Zr$_3$N$_4$ (zirconium(IV) nitride) in C2/m, no. 12
functional: DFT-r2SCAN
crystal density: 5.748 g/cc
b-axis length: 3.244 Å
conventional unit cell angle β: 105.9 deg
measured: Zr3N4 (phase not stated): density 5.9 g/cm³

BeZnS$_2$ in P$\bar{4}$m2, no. 115
functional: DFT-r2SCAN
crystal density: 3.404 g/cc
average nearest-neighbor distance ⟨d$_{NN}$⟩: 2.184 Å
cell parameter a: 3.610 Å
unit cell dimension c: 5.186 Å
shortest interatomic distance involving Zn: 2.307 Å

InGaV$_2$O$_8$ in C2/m, no. 12
functional: DFT-r2SCAN
crystal density: 4.578 g/cc
average nearest-neighbor distance ⟨d$_{NN}$⟩: 1.766 Å
cell parameter a: 8.350 Å
b-axis length: 5.658 Å
unit cell dimension c: 6.363 Å
conventional unit cell angle β: 90.04 deg

Zr$_2$W$_3$Al in R$\bar{3}$m, no. 166
functional: DFT-r2SCAN
crystal density: 11.62 g/cc
average nearest-neighbor distance ⟨d$_{NN}$⟩: 2.808 Å
cell parameter a: 5.279 Å
unit cell dimension c: 13.52 Å
W-site bond length averaged over the 12 nearest neighbours: 2.911 Å

CeTaSbO in P4/nmm, no. 129
functional: DFT-PBEsol
crystal density: 9.824 g/cc
average nearest-neighbor distance ⟨d$_{NN}$⟩: 2.582 Å
cell parameter a: 4.011 Å
unit cell dimension c: 9.639 Å
Ce-site bond length averaged over the 4 nearest neighbours: 2.334 Å

In$_2$Al$_2$N$_3$Sb in Pm, no. 6
functional: DFT-r2SCAN
crystal density: 5.586 g/cc
average nearest-neighbor distance ⟨d$_{NN}$⟩: 2.042 Å
cell parameter a: 5.881 Å
b-axis length: 3.514 Å
unit cell dimension c: 6.437 Å
conventional unit cell angle β: 91.01 deg

TiNbN$_2$ in Pmma, no. 51
functional: DFT-r2SCAN
crystal density: 6.943 g/cc
average nearest-neighbor distance ⟨d$_{NN}$⟩: 2.159 Å
cell parameter a: 5.344 Å
b-axis length: 2.955 Å
unit cell dimension c: 5.112 Å
Ti-site bond length averaged over the 6 nearest neighbours: 2.166 Å

Zr3GeO8 in P-43m
functional: DFT-r2SCAN
crystal density: 6.057 g/cc
average nearest-neighbor distance ⟨d$_{NN}$⟩: 1.960 Å
cell parameter a: 5.066 Å
Ge-site bond length averaged over the 4 nearest neighbours: 1.782 Å

Ir2 O8 Pd1 Pt1 in Immm
functional: DFT-r2SCAN
crystal density: 10.47 g/cc
average nearest-neighbor distance ⟨d$_{NN}$⟩: 1.960 Å
cell parameter a: 6.350 Å
b-axis length: 6.367 Å
unit cell dimension c: 6.387 Å
average bond length from Pd to its 6 closest atoms: 2.023 Å

Mn$_3$Ni in Pm$\bar{3}$m, no. 221
functional: DFT-r2SCAN
remark: doubtful
crystal density: 8.958 g/cc
average nearest-neighbor distance ⟨d$_{NN}$⟩: 2.447 Å
cell parameter a: 3.460 Å
Ni-site bond length averaged over the 12 nearest neighbours: 2.447 Å

half-Heusler TiNiGe
functional: DFT-PBEsol
crystal density: 6.807 g/cc
average nearest-neighbor distance ⟨d$_{NN}$⟩: 2.421 Å
cell parameter a: 5.592 Å
Ge-site bond length averaged over the 4 nearest neighbours: 2.421 Å
measured: TiNiGe (NiTiSi type, Pnma): density 7.11 g/cm³ (293 K, X-ray density, X-ray diffraction)

MgIrGa in I4mm, no. 107
functional: DFT-PBEsol
crystal density: 10.54 g/cc
average nearest-neighbor distance ⟨d$_{NN}$⟩: 2.628 Å
cell parameter a: 3.157 Å
unit cell dimension c: 9.052 Å
Ir-site bond length averaged over the 4 nearest neighbours: 2.576 Å

Sc$_2$InYN$_4$ in Cm, no. 8
functional: DFT-r2SCAN
crystal density: 5.764 g/cc
average nearest-neighbor distance ⟨d$_{NN}$⟩: 2.272 Å
cell parameter a: 10.83 Å
b-axis length: 3.297 Å
unit cell dimension c: 5.726 Å
conventional unit cell angle β: 99.70 deg

Ca2PdPtH8 in C2/m
functional: DFT-r2SCAN
crystal density: 5.003 g/cc
average nearest-neighbor distance ⟨d$_{NN}$⟩: 1.784 Å
cell parameter a: 7.900 Å
b-axis length: 4.839 Å
unit cell dimension c: 7.767 Å
conventional unit cell angle β: 119.4 deg

Pb$_4$MgSe$_2$Te$_3$ in R3m, no. 160
functional: DFT-HSE06
crystal density: 7.546 g/cc
average nearest-neighbor distance ⟨d$_{NN}$⟩: 3.072 Å
cell parameter a: 4.412 Å
unit cell dimension c: 54.58 Å
Mg-site bond length averaged over the 6 nearest neighbours: 2.958 Å

Ga$_2$Si$_4$O$_{11}$ in P$\bar{1}$, no. 2
functional: r²SCAN+D3(BJ)
crystal density: 3.121 g/cc
average nearest-neighbor distance ⟨d$_{NN}$⟩: 1.640 Å
cell parameter a: 5.263 Å
b-axis length: 5.269 Å
unit cell dimension c: 9.478 Å
Ga-site bond length averaged over the 5 nearest neighbours: 1.892 Å

ScYN2 in Cmmm
functional: DFT-PBEsol
crystal density: 5.248 g/cc
average nearest-neighbor distance ⟨d$_{NN}$⟩: 2.282 Å
cell parameter a: 4.688 Å
b-axis length: 13.98 Å
unit cell dimension c: 4.689 Å
Y-site bond length averaged over the 6 nearest neighbours: 2.360 Å

Ni2NbPO7 in Cm
functional: DFT-HSE06
remark: not the ground state
crystal density: 4.485 g/cc
average nearest-neighbor distance ⟨d$_{NN}$⟩: 1.727 Å
cell parameter a: 6.361 Å
b-axis length: 8.457 Å
unit cell dimension c: 4.969 Å
conventional unit cell angle β: 101.9 deg

Sr2Mg2Ag4AlIn3 in Cm
functional: DFT-r2SCAN
crystal density: 5.845 g/cc
average nearest-neighbor distance ⟨d$_{NN}$⟩: 2.875 Å
cell parameter a: 17.30 Å
b-axis length: 4.699 Å
unit cell dimension c: 8.126 Å
conventional unit cell angle β: 118.0 deg

Hf$_2$ZrSe$_3$Te$_3$ in P31m, no. 157
functional: r²SCAN+D3(BJ)
crystal density: 7.009 g/cc
average nearest-neighbor distance ⟨d$_{NN}$⟩: 2.740 Å
cell parameter a: 6.704 Å
unit cell dimension c: 6.501 Å
average bond length from Zr to its 6 closest atoms: 2.797 Å
average bond length from Hf to its 6 closest atoms: 2.774 Å

SrInF$_5$ in P$\bar{1}$, no. 2
functional: DFT-PBEsol
crystal density: 4.477 g/cc
average nearest-neighbor distance ⟨d$_{NN}$⟩: 2.153 Å
cell parameter a: 3.440 Å
b-axis length: 4.528 Å
unit cell dimension c: 7.608 Å
In-site bond length averaged over the 4 nearest neighbours: 2.091 Å

Sc$_2$RhAu in P4/mmm, no. 123
functional: DFT-r2SCAN
crystal density: 9.007 g/cc
average nearest-neighbor distance ⟨d$_{NN}$⟩: 2.836 Å
cell parameter a: 3.263 Å
unit cell dimension c: 6.750 Å
Au-site bond length averaged over the 14 nearest neighbours: 3.075 Å

Rb$_2$LiSb in F$\bar{4}$3m, no. 216
functional: DFT-PBEsol
crystal density: 3.791 g/cc
average nearest-neighbor distance ⟨d$_{NN}$⟩: 3.493 Å
cell parameter a: 8.067 Å
Rb-site bond length averaged over the 8 nearest neighbours: 3.493 Å

cubic double perovskite barium zinc tungstate
functional: DFT-r2SCAN
crystal density: 7.672 g/cc
average nearest-neighbor distance ⟨d$_{NN}$⟩: 2.138 Å
cell parameter a: 8.126 Å
Zn-site bond length averaged over the 6 nearest neighbours: 2.135 Å
measured: a = 8.118 Å (powder XRD)